{"compound": "Bi (bismuth)", "space_group": "No. 225", "method": "GGA-PBEsol", "volume per atom [Å3/atom]": 30.1, "measured": "Bi (R-3m): volume = 35.38 Å³/atom (diffraction)"}